Computed values

orthorhombic In₃PAs₂ [Pmm2, orthorhombic], (001) biaxial strain, ε = +1% by DFT (r2SCAN) → lowest optical-branch frequency at the BZ center (negative for an imaginary mode) 43.65 cm⁻¹
tetragonal NiMnH₄ [P4/mmm, tetragonal] by DFT (PBEsol) → atomic volume 5.6 Å³ per atom
HoB2 [P6/mmm], -1% biaxial strain in the (0001) plane by DFT-LDA → avg. Fermi velocity vF 0.549 10⁵ m/s, largest on-site spin moment 4.045 μB
monoclinic ordered Cd₀.₇₅Zn₀.₂₅Se [Cm, monoclinic] by revPBE+D3(BJ) (remark: doubtful: it includes the strain energy of another functional's geometry) → formation energy per atom -0.50 eV/atom
cubic RbO₄Cl [F4̄3m, cubic], (001) biaxial strain, ε = +2.4% by DFT (PBE) (remark: doubtful) → hole eff. mass (directional harmonic avg.) 3.453 m_e
GeBiSbSe4, sheet by PW91 → IP 5.62 eV
orthorhombic Bi₈AuPd [C222, orthorhombic], -2.25% axial strain in the [010] direction by PET-OMat-S (machine-learned potential) → energy relative to the unstrained structure 2.573 meV per atom, axial stress under uniaxial loading (tensile positive) -1.313 GPa
tetragonal Fe₂CaO₄ [I4₁/amd, tetragonal] by DFT (PBEsol) → atomic volume 11.8 Å³ per atom
orthorhombic GaNiMg₂O₅ [Ima2, orthorhombic] by PBE+U → formation energy per atom -2.19 eV/atom
VSi3C4 [P3m1] by MACE-MPA-0 (machine-learned potential) → lowest optical-branch frequency at the BZ center (negative for an imaginary mode) 126.4 cm⁻¹
LaPd2As2 [I4/mmm], +2% biaxial strain in the (001) plane by DFT-LDA → atomic volume 18.8 Å³ per atom
cubic GeNiSi [F4̄3m, cubic], (001) biaxial strain, ε = -2% by PET-MAD-S 1.6 (machine-learned potential) → atomic volume 13.8 Å³ per atom
GeSnO4 [Cmmm], on the lattice of GeTiO4 by DFT (r2SCAN) → theoretical band gap 2.75 eV
ZrTiN2 [R-3m], -1% biaxial strain in the (0001) plane by DFT (PBEsol) → near-Fermi-level density of states (DOS, window half-width ≈ 0.2 eV) 0.379 states/eV per atom, energy relative to the unstrained structure 3.213 meV per atom, avg. in-plane stress (+ = tension) -4.743 GPa
cubic SnS₂ [Fd3̄m, cubic] by DFT (PBEsol) (remark: doubtful) → static k value 13.7 [measured: SnS2 (P-3m1): static permittivity 6.2 (along c, infrared reflectivity)]
monoclinic HfNiLi₂S₄ [P2/m, monoclinic] by hybrid DFT (HSE06) → theoretical band gap 1.40 eV
CuZr [Pm-3m] by DFT (PBE) → cell length a 3.272 Å, volumetric mass density 7.337 g cm⁻³, nearest-neighbor distance averaged over all atoms 2.834 Å, shortest interatomic distance involving Cu 2.834 Å [measured: a = 3.256 Å (reference value quoted for comparison with XRD); CuZr (amorphous): density 7.3 g/cm³ (melt-spun metallic glass ribbon)]
tetragonal Sn₂SrCaO₆ [P4/mmm, tetragonal], pressure: 6 GPa by DFT (PBEsol) → conduction-band effective mass 0.23 m_e
TiMoRu6 [P-6m2], +1.6% biaxial strain in the (11-20) plane by LDA (VWN) → theoretical band gap 0.00 eV
TaCr5N6 [P-6m2], +3% biaxial strain in the (0001) plane by MACE-MPA-0 (machine-learned potential) → atomic volume 9.1 Å³ per atom
L12 Pd₃Au by DFT (PBEsol) (remark: without LO-TO splitting) → highest phonon wavenumber at q = 0 (without LO–TO splitting) 211 cm⁻¹
MgCdSn2O6 [R3] by DFT-LDA → conduction-band effective mass 0.24 m_e
orthorhombic SnZnMgO₄ [Imma, orthorhombic], (001) biaxial strain, ε = +1.6% by DFT (PBEsol) → cell length a 6.179 Å, b 6.207 Å, unit-cell edge length c 8.412 Å, volumetric mass density 5.608 g cm⁻³, nearest-neighbor distance averaged over all atoms 2.011 Å, shortest Zn–neighbor distance in the first coordination shell 2.086 Å
tetragonal NiCoRu₂Si₈ [P4mm, tetragonal], pressure: 6 GPa by DFT (PBE) → atomic volume 13.6 Å³ per atom